Calculated properties

zinc-blende ZnS
functional: a hybrid's calculation of manganese's light (HSE06 ΔSCF on r²SCAN+U's structure, scaled to measurement)
photon energy of Mn(II) emission: 2.16 eV

BaHoAgTe3 (Cmcm)
functional: r2SCAN meta-GGA
shear modulus of elasticity: 19 GPa
Young modulus: 49 GPa

Na3GdBr6 (P21/c)
functional: r²SCAN+rVV10
formation energy: -1.91 eV per atom

InZr2Te4 (P2/m)
functional: r2SCAN meta-GGA
calculated density: 5.62 g/cm3
signed distance to the hull of all other phases (positive above): 35 meV per atom
cohesion energy: 4.15 eV per atom
density of states at the Fermi energy: 0.40 per eV per atom

Sc5S2 (C2/c, no. 15), (100) surface
functional: r²SCAN+rVV10
work function: 3.43 eV

platinum monogermanide (P6_3/mmc, no. 194)
functional: r2SCAN meta-GGA
formation energy: -0.44 eV per atom
experiment: PtGe (Pnma): formation enthalpy -90.79 kJ/mol (direct synthesis calorimetry)

lanthanum monogermanide (Cmcm, no. 63), (021) surface
functional: the study of adsorption in BEEF-vdW (on RPBE's structures)
Bayesian error estimate σ for the adsorption energy of oxygen (BEEF-vdW): 0.48 eV

orthorhombic CaZrO3 (Pnma), element: O
functional: r²SCAN, with a core hole
average O 1s binding energy (core-hole method): 527.39 eV
maximum O 1s BE difference between sites: 0.03 eV

brannerite-type CdV2O6 (C2/m)
functional: r²SCAN+rVV10
magnetic moment per atom: 0.00 μB per atom

Ho3Te2 (Pnma, no. 62)
functional: r2SCAN meta-GGA
bulk modulus: 69 GPa

Cd6SiTe8 (F-43m, no. 216), neutral Cd-site vacancy (VCd), Cd-rich
functional: r²SCAN+rVV10
defect formation enthalpy ΔH_f: 1.24 eV

cubic antiperovskite Mg3SbN
functional: r²SCANh
formation energy: -0.77 eV per atom

Mn24Fe5 (Fmm2, no. 42)
functional: r2SCAN meta-GGA
shear modulus of elasticity: 45 GPa
Young modulus: 111 GPa

Ba4Ti3O10 (Fmm2)
functional: HSE06 hybrid DFT
theoretical bandgap: 3.97 eV

SrCuBi (P6_3/mmc, no. 194), (11-24) surface
functional: r2SCAN meta-GGA
VBM depth below vacuum: 3.55 eV

Sr7SnNb16O32 (Cm, no. 8)
functional: r²SCANh
theoretical bandgap: 1.02 eV

Sc3AlO6 (R-3, no. 148)
functional: r²SCAN+rVV10
formation energy: -3.78 eV per atom

BaBi2O4 (C2/m, no. 12)
functional: evGW0
theoretical bandgap: 4.73 eV

TiTa2Mo (F-43m, no. 216), (110) surface
functional: r2SCAN meta-GGA
remark: on (110), O next to Ta and Ti, H to Mo, Ta and Ti
r²SCAN co-adsorption energy of adjacent H2O fragments: -3.26 eV

SrLaAgS3 (Pnma, no. 62)
functional: r2SCAN meta-GGA
formation energy: -1.91 eV per atom

RaGaAlSe4 (P4/nbm, no. 125)
functional: r²SCAN+rVV10, without spin-orbit coupling, over all directions
electron effective mass: 0.35 m0

TlLuTe2 (R-3m, no. 166)
functional: r²SCAN+rVV10
shear modulus of elasticity: 23 GPa
Young modulus: 58 GPa

Zr2ReIn (Fm-3m)
functional: r2SCAN meta-GGA
formation energy: -0.25 eV per atom

FeCo5Ga2 (I4/mmm, no. 139), (114) surface
functional: r2SCAN meta-GGA
surface energy: 2.00 J m⁻²